Computed values

| compound | space group | case | measured | method | remark | result |
|---|---|---|---|---|---|---|
| triclinic CaBO3 | P1 | - | - | DFT-PBEsol | - | shear modulus (Hill average) 34.72 GPa; Young's modulus (Hill average) 88.70 GPa; Poisson's ratio (Hill average) 0.278; longitudinal speed of sound in a polycrystal 6.359 km/s; transverse speed of sound in a polycrystal 3.529 km/s |
| hexagonal W3Te4 | P6_3/m | uniaxial [1-100] strain of +3%, laterally clamped | - | PET-OMat-S (machine-learned potential) | - | energy relative to the unstrained cell 7.462 meV/atom; uniaxial stress, positive in tension 2.929 GPa |
| TiMoCu | P4/nmm | -1.5% biaxial strain in the (100) plane | - | DFT (r2SCAN) | - | density of states within about 0.2 eV of the Fermi level 0.484 states/eV per atom; Drude plasma energy (mean over directions) 4.675 eV; resistivity times mean free path, ρλ (mean over directions) 11.62 10⁻¹⁶ Ω m²; energy relative to the unstrained cell 6.914 meV/atom; mean in-plane stress, positive in tension -5.139 GPa |
| trigonal dihafnium nitride | P-3m1 | - | - | hybrid DFT (HSE06) | - | formation energy -1.29 eV per atom |
| trigonal Na2FeO2 | P-3m1 | - | - | PBEsol+DMFT | not the ground state | largest lasting moment of a d shell in the paramagnet 4.794 μB; largest instantaneous moment of a d shell 4.813 μB |
| orthorhombic KLi2F3 | Immm | +1.6% equibiaxial strain in (010) | - | HISS | - | calculated band gap 10.50 eV |
| cubic YLaPdCu | F-43m | - | - | HISS | - | density of states within about 0.2 eV of the Fermi level 0.606 states/eV per atom; mean Fermi velocity 5.335 10⁵ m/s; shear modulus (Hill average) 21.00 GPa; Young's modulus (Hill average) 57.24 GPa; elastic constant C11 111.7 GPa; elastic constant C12 48.35 GPa |
| hexagonal CaCdAsH | P6_3mc | - | - | r2SCAN+D3(BJ) | - | lowest optical phonon at the zone centre (negative if imaginary) 62.05 cm⁻¹; mean electronic relative permittivity 8.170; long-wavelength refractive index (mean over directions) 2.858 |
| orthorhombic Pt2AuZn | Pmm2 | - | - | DFT-PBEsol | - | bulk modulus 208 GPa |
| monoclinic IrIn2 | C2/m | +3% equibiaxial strain in (001) | - | hybrid DFT (HSE06) | - | density of states within about 0.2 eV of the Fermi level 0.367 states/eV per atom; mean in-plane stress, positive in tension 3.611 GPa |
| trigonal LaYPd2Ga2 | P-3m1 | cell parameters taken from LaScPd2Ga2 | - | DFT (LDA) | - | density of states within about 0.2 eV of the Fermi level 0.688 states/eV per atom |
| hexagonal Ca3Al4Sn2 | P-62m | - | - | PBEsol+SOC | doubtful: it includes the strain energy of another functional's geometry | formation energy -0.42 eV per atom |
| monoclinic BaPbS2 | Pm | - | - | MN15-L | - | hole mass (harmonic mean over directions) 0.513 m_e |
| monoclinic K2ScSbTe2S2 | P2/m | - | - | DFT-PBEsol | doubtful | mean electronic relative permittivity 8.971; long-wavelength refractive index (mean over directions) 2.995 |
| Lu2PbF2 | R-3m | - | - | HSE06+D3(BJ) | - | volume 19.4 Å³ per atom |
| monoclinic K3GeSe3 | C2/m | -2.4% equibiaxial strain in (010) | unstrained K3GeSe3 (phase not stated): density = 3.21 g/cm³ (single crystal, calculated from X-ray cell) | DFT (r2SCAN) | - | lattice constant a 8.867 Å; lattice constant b 13.14 Å; lattice constant c 8.270 Å; density 3.294 g/cm³; mean distance to the nearest neighbour 2.740 Å; shortest distance from Se to its first shell of neighbours 2.360 Å |
| monoclinic Cs2LaBiSe4 | P2/m | - | - | hybrid DFT (HSE06) | - | calculated smallest direct gap 2.456 eV |
| orthorhombic calcium chloride | Pnnm | - | volume = 28.09 Å³/atom (diffraction) | PET-OMAD-S (machine-learned potential) | - | volume 27.7 Å³ per atom |
| trigonal Sc2InGaN4 | P3m1 | uniaxial strain ∥ [0001]: -0.8% | - | evGW0@r2SCAN | - | calculated smallest direct gap 2.558 eV |
| tetragonal CdCu2SiSe4 | I-42m | - | - | MACE-MPA-0 (machine-learned potential) | - | elastic constant C44 28.26 GPa; Poisson's ratio (Hill average) 0.339; longitudinal speed of sound in a polycrystal 4.045 km/s; transverse speed of sound in a polycrystal 1.998 km/s; elastic Debye temperature 234.1 K |
| Ca2Co4B4ON | Cmmm | - | - | PET-OMat-S (machine-learned potential) | without LO-TO splitting | highest zone-center phonon 1168 cm⁻¹ |
| La2Sc | Cmcm | - | - | r2SCAN+SOC | - | density of states within about 0.4 eV of the Fermi level 1.613 states/eV per atom |
| rhombohedral In2Ga5N6Sb | R3m | - | - | DFT (r2SCAN) | - | volume 14.9 Å³ per atom |
| monoclinic BaAs2 | P2_1/m | - | BaAs2 (Pc): volume = 28.99 Å³/atom (diffraction) | hybrid DFT (HSE06) | - | volume 29.0 Å³ per atom |
| BiSbTe3 | P21/m | - | - | optB88-vdW | - | volume 37.8 Å³ per atom |
| sanmartinite (zinc tungstate) | - | uniaxial strain ∥ [001]: -2.4% | - | DFT (r2SCAN) | - | energy relative to the unstrained cell 4.263 meV/atom; uniaxial stress, positive in tension -5.150 GPa |
| hexagonal NaBeAs | P-6m2 | - | - | PBEsol+D3(BJ) | - | hole mass (harmonic mean over directions) 0.491 m_e; shear modulus (Hill average) 33.71 GPa; Young's modulus (Hill average) 83.00 GPa; energy relative to the P63/mmc structure 28.18 meV/atom; Poisson's ratio (Hill average) 0.231 |
| Be3Zn3Te4Se2 | P1 | - | - | DFT (r2SCAN) | - | volume 23.6 Å³ per atom |
| orthorhombic CaLaPdZn2 | Imm2 | +1.2% equibiaxial strain in (100) | - | hybrid DFT (HSE06) | - | volume 23.5 Å³ per atom |
| tetragonal Al4NP3 | P-4m2 | - | - | SG4 | - | hole mass (harmonic mean over directions) 0.366 m_e; shear modulus (Hill average) 49.34 GPa; Young's modulus (Hill average) 127.9 GPa; elastic constant C11 187.9 GPa; elastic constant C12 60.79 GPa |
| Ti2CCl2 MXene | - | - | - | TM | doubtful: it includes the strain energy of another functional's geometry | formation energy -1.53 eV per atom |
| tetragonal BaCdIn3 | I4mm | - | - | MS-B86bl | - | density of states within about 0.2 eV of the Fermi level 0.396 states/eV per atom |